r²SCAN+rVV10 gives TaNbNi₈Al₂ (space group P4̄m2) a computed band gap of 0.00 eV.
HSE06 hybrid DFT gives the (11-20) surface of WB2 (space group R-3m) (4.5 Å film) a computed band gap of 0.00 eV. In experiments on bulk WB2 (P63/mmc), the band gap is 0 eV (metallic, no gap).
HSE06 hybrid DFT gives Ti5CuNi2 (space group I4/mmm) a computed band gap of 0.00 eV.
r2SCAN meta-GGA gives the (110) surface of FeZn2 (space group I4/mmm) (7.3 Å film) a computed band gap of 0.00 eV.
rev-vdW-DF2 gives Zr₂TaTe₆ (space group C2/m) a computed band gap of 0.00 eV.
HSE06 hybrid DFT gives Cs₂CaH₄ (space group I4/mmm) a computed band gap of 4.09 eV.
HSE06 hybrid DFT predicts that the SrIn₂N₂(112̄0) surface (space group P6₃/mmc) (3.5 Å slab) has a computed band gap of 1.37 eV.
rVV10 gives a sheet of CaBiBS4 (space group C2/m) (2 layers) a computed band gap of 1.74 eV.
HSE06 hybrid DFT gives Ca₂ZnNAs (space group P2₁/m) a computed band gap of 1.50 eV.
HSE06 hybrid DFT gives IrCo₂Al (space group P4/mmm) a computed band gap of 0.00 eV.
HSE06 hybrid DFT predicts that Pd5Cd (space group C2/m) has a computed band gap of 0.00 eV.
HSE06 hybrid DFT gives WAs₂ (space group C2/m) a computed band gap of 0.00 eV.
DFT (PBEsol) gives the (101) surface of AgBiOSe (space group P4/nmm) (7.3 Å film) a computed band gap of 0.34 eV. Experimentally, bulk AgBiOSe (P4/nmm) has a band gap of 0.95 eV (powder, diffuse reflectance).
HISS gives Rb (space group I4/mmm) a computed band gap of 0.00 eV. When Rb (phase not stated) is measured, the band gap is 0 eV (a metal, no gap).
PBEsol+DMFT gives the (100) surface of YMn2Si2 (space group I4/mmm) (5.8 Å film) a computed band gap of 0.00 eV.
HSE06 hybrid DFT gives Mg2Zn4Se4STe (space group Cm) a computed band gap of 1.99 eV.